DFT results

At the r²SCAN+U level, CaNi₂RuO₆ (#146) shows a rigidity modulus of 60.5 GPa, a Young modulus of 160 GPa, a Poisson's ratio ν of 0.33, a mass density of 5.41 g/cm^3, a modulus of hydrostatic compression of 151 GPa and an elastic anisotropy (universal index) of 0.25. At the r²SCAN level, BaCu₂F₈ (#82) shows a rigidity modulus of 9.2 GPa, a Young modulus of 25.0 GPa, a Poisson's ratio ν of 0.36, a mass density of 4.36 g/cm^3, a modulus of hydrostatic compression of 28.5 GPa and an elastic anisotropy (universal index) of 0.38. According to r²SCAN, CaZn₄Ge₃ (#123) has a rigidity modulus of 27.6 GPa, a Young modulus of 73.1 GPa, a Poisson's ratio ν of 0.33, a mass density of 5.79 g/cm^3, a modulus of hydrostatic compression of 70.0 GPa and an elastic anisotropy (universal index) of 0.72. According to r²SCAN+rVV10, Sr₃Ag₂As₄ (#12) has a rigidity modulus of 24.5 GPa, a Young modulus of 63.7 GPa, a Poisson's ratio ν of 0.30, a mass density of 5.74 g/cm^3, a modulus of hydrostatic compression of 49.6 GPa and an elastic anisotropy (universal index) of 0.85. In experiments on MoSi2 (C11, tetragonal, I4/mmm), the density is 6.24 g/cm³ (X-ray). In experiments on MoSi2 (I4/mmm), the Young's modulus is 440 GPa (at room temperature), the Poisson's ratio is 0.15 (single crystal, ultrasonic pulse echo at room temperature) and the bulk modulus is 210 GPa. In experiments on MoSi2 (tetragonal, I4/mmm), the shear modulus is 164.8 GPa (about 95% dense, 5.991 g/cc). According to r²SCAN, MoSi₂ (#62) has a rigidity modulus of 159 GPa, a Young modulus of 379 GPa, a Poisson's ratio ν of 0.19, a mass density of 5.98 g/cm^3, a modulus of hydrostatic compression of 203 GPa and an elastic anisotropy (universal index) of 0.08. According to r²SCAN+rVV10, PtO₂N₂ (#166) has a rigidity modulus of 22.5 GPa, a Young modulus of 58.1 GPa, a Poisson's ratio ν of 0.29, a mass density of 6.33 g/cm^3, a modulus of hydrostatic compression of 24.4 GPa and an elastic anisotropy (universal index) of 56. At the r²SCAN+rVV10 level, C₈H₁₀BrNO (#2) shows a rigidity modulus of 7.4 GPa, a Young modulus of 19.3 GPa, a Poisson's ratio ν of 0.31, a mass density of 1.81 g/cm^3, a modulus of hydrostatic compression of 15.7 GPa and an elastic anisotropy (universal index) of 4.2. At the r²SCAN+rVV10 level, C₁₀H₆BrNO₂ (#2) shows a rigidity modulus of 5.4 GPa, a Young modulus of 14.1 GPa, a Poisson's ratio ν of 0.32, a mass density of 1.84 g/cm^3, a modulus of hydrostatic compression of 11.5 GPa and an elastic anisotropy (universal index) of 7.4. According to r²SCAN, Sc₃Au₂Ga₄ (#12) has a rigidity modulus of 54.6 GPa, a Young modulus of 139 GPa, a Poisson's ratio ν of 0.27, a mass density of 8.20 g/cm^3, a modulus of hydrostatic compression of 96.8 GPa and an elastic anisotropy (universal index) of 0.26. According to r²SCAN, Sr₂AuAl₃ (#69) has a rigidity modulus of 23.9 GPa, a Young modulus of 60.6 GPa, a Poisson's ratio ν of 0.27, a mass density of 4.70 g/cm^3, a modulus of hydrostatic compression of 36.6 GPa and an elastic anisotropy (universal index) of 2.2. At the r²SCAN+rVV10 level, C₁₀H₁₂N₂O₇ (#1) shows a rigidity modulus of 9.5 GPa, a Young modulus of 24.8 GPa, a Poisson's ratio ν of 0.30, a mass density of 1.67 g/cm^3, a modulus of hydrostatic compression of 15.8 GPa and an elastic anisotropy (universal index) of 7.2. At the r²SCAN level, NiPd₂B (#51) shows a rigidity modulus of 55.0 GPa, a Young modulus of 151 GPa, a Poisson's ratio ν of 0.38, a mass density of 10.1 g/cm^3, a modulus of hydrostatic compression of 202 GPa and an elastic anisotropy (universal index) of 1.5. At the r²SCAN+rVV10 level, Na₅H₂₉I₂O₂₄ (#2) shows a rigidity modulus of 8.9 GPa, a Young modulus of 23.6 GPa, a Poisson's ratio ν of 0.33, a mass density of 2.30 g/cm^3, a modulus of hydrostatic compression of 20.9 GPa and an elastic anisotropy (universal index) of 1.2. In the lab, SmCrO3 (Pnma) shows a density of 7.352 g/cm³ (perovskite, from unit-cell volume). At the r²SCAN+U level, SmCrO3 (Pnma) shows a rigidity modulus of 102 GPa, a Young modulus of 261 GPa, a Poisson's ratio ν of 0.28, a mass density of 7.34 g/cm^3, a modulus of hydrostatic compression of 200 GPa and an elastic anisotropy (universal index) of 0.23. According to r²SCAN+rVV10, SnTa₂Te₄ (#14) has a rigidity modulus of 23.3 GPa, a Young modulus of 58.1 GPa, a Poisson's ratio ν of 0.25, a mass density of 8.40 g/cm^3, a modulus of hydrostatic compression of 28.3 GPa and an elastic anisotropy (universal index) of 6.6. According to r²SCAN+rVV10, LaGaSe₂ (#6) has a rigidity modulus of 40.1 GPa, a Young modulus of 99.8 GPa, a Poisson's ratio ν of 0.25, a mass density of 6.19 g/cm^3, a modulus of hydrostatic compression of 64.8 GPa and an elastic anisotropy (universal index) of 0.31.